GW (G0W0@LDA) run on hexagonal Sr₂KAsBr₂ (space group P6̄m2, No. 187) finished: computed band gap = 0.98 eV
HSEsol run on trigonal AlInScN₃ (space group P3m1, No. 156) finished: computed band gap = 2.07 eV
GW (G0W0@PBE) run on hexagonal MoSSe (space group P6₃mc, No. 186) (remark: doubtful) finished: computed band gap = 0.98 eV [experiment: MoSSe (P3m1): optical gap = 1.78 eV (film, 1 layer, 0 K, photoluminescence of the neutral exciton)]
SCAN run on SiGe (space group P63/mmc) finished: computed band gap = 0.00 eV [experiment: Si0.5Ge0.5 (alloy, amorphous): optical gap = 1.43 eV (film, hydrogenated a-Si,Ge:H, about 50 at.% Ge, magnetron sputtered, Tauc plot)]
GW (G0W0@PBEsol) run on tetragonal AlGa₂P₃ (space group I4̄m2, No. 119), (001)-plane biaxial strain: -0.8% finished: computed band gap = 2.23 eV
PBEsol+D3 run on monoclinic Li₆S₂HI (space group C2, No. 5) finished: computed band gap = 2.87 eV
RPBE run on tetragonal GaPtCu₆ (space group P4/mmm, No. 123), (110)-plane biaxial strain: -1% finished: computed band gap = 0.00 eV
PBE run on InP3O9 (space group Cc), +1.6% biaxial strain in the (001) plane finished: computed band gap = 4.23 eV [experiment: unstrained InP3O9 (phase not stated): band gap = 5.6 eV]
PBE run on TaSbO5 (space group P2/m) finished: computed band gap = 0.62 eV
PBEsol run on rhombohedral ZnCaSeTe (space group R3m, No. 160), P = 1.5 GPa finished: computed band gap = 0.63 eV
HSE06@PBE run on tetragonal Sn₂Cs₂Cl₃Br₃ (space group P4mm, No. 99), (110)-plane biaxial strain: +1.6% finished: computed band gap = 1.32 eV [experiment: unstrained CsSnCl1.5Br1.5 (alloy, Pm-3m): band gap = 2.26 eV (diffuse reflectance)]
PBEsol run on trigonal ZnCd₂MgO₄ (space group P3m1, No. 156) finished: computed band gap = 0.31 eV
r²SCAN run on FeMg3S8 (space group R-3), -4.5% biaxial strain in the (11-20) plane, other dimensions held finished: computed band gap = 0.95 eV
LDA run on GaSc3N4 (space group Pmm2), at 8 GPa finished: computed band gap = 0.94 eV
LDA run on B1 NaI, P = 0.5 GPa finished: computed band gap = 3.43 eV [experiment: NaI (Fm-3m) at ambient pressure: band gap = 5.9 eV]
GW (G0W0@PBE) run on trigonal Al₃PAsSb (space group P3m1, No. 156) finished: computed band gap = 1.06 eV